Calculated properties

1. rh-In2O3: r2SCAN calculated smallest direct gap 1.819 eV; vs lab value: In2O3 (Ia-3): band gap 2.6 eV
2. rock-salt LiCl (#225), (110) surface plane, 3.6 Å film: HSE06@PBE calculated smallest direct gap 6.473 eV; vs lab value: bulk LiCl (NaCl structure, Fm-3m): band gap 9.4 eV
3. AgAlS2 (silver aluminum sulfide) (#156), (11-20) surface plane, 15.7 Å film: r2SCAN calculated smallest direct gap 1.996 eV; vs lab value: bulk AgAlS2 (I-42d): band gap 3.13 eV (single crystal, room-temperature gap)
4. Hf2P2S (#164), (10-11) surface plane, 6.2 Å film: WC calculated smallest direct gap 0.597 eV
5. Ge5SiP6 (#8), 2D slab, 1 layer: LDA calculated smallest direct gap 1.788 eV
6. Hf2TiS6 (C2/m), sheet, 2 layers: HSE03 calculated smallest direct gap 1.174 eV
7. wurtzite InN (#186), (11-20) surface plane, 5.4 Å film: HSEsol calculated smallest direct gap 1.185 eV; vs lab value: bulk InN (P63mc): band gap 0.7 eV (300 K, direct)
8. polar orthorhombic ZrO2, (100) surface plane, 5.3 Å film: PBEsol calculated smallest direct gap 3.747 eV; vs lab value: bulk ZrO2 (monoclinic, P21/c): smallest direct gap 5.3 eV (electron energy loss spectroscopy)